Simulation summary

formula; symmetry; theory; atomic volume [A^3/atom]; lab value
β-PrZnPO; R-3m; r2SCAN meta-GGA; 18.1; -
lithium beryllium arsenide (LiBeAs); P4/nmm; r2SCAN+rVV10; 14.3; volume 14.57 Å³/atom (diffraction)
cobalt sulfide (CoS2); Pnnm; r2SCAN meta-GGA; 14.4; CoS2 (Pa-3): volume 14.16 Å³/atom (295 K, diffraction)
Cs-Pd-Pt compound Cs2Pd2Pt; R-3m; r2SCAN meta-GGA; 41.1; -
lead gadolinium iodide (PbGd2I2); P-3m1; r2SCAN+rVV10; 36.4; -
CaDyNi4; F-43m; r2SCAN meta-GGA; 14.8; -
NaCu5S3; P6322; r2SCAN meta-GGA; 16.1; -
NaVMoO6; P21/m; r2SCAN+rVV10; 12.7; -
ZrCu2Zn; Fm-3m; r2SCAN+rVV10; 14.4; volume 14.75 Å³/atom (diffraction)
Li-Pt-Al compound LiPtAl2; Fm-3m; DFT (PBE); 14.1; volume 13.44 Å³/atom (diffraction)
copper tantalum oxide (CuTaO3); R-3c; r2SCAN+rVV10; 10.9; -
Ra4Sr2Al9; R-3m; r2SCAN meta-GGA; 30.1; -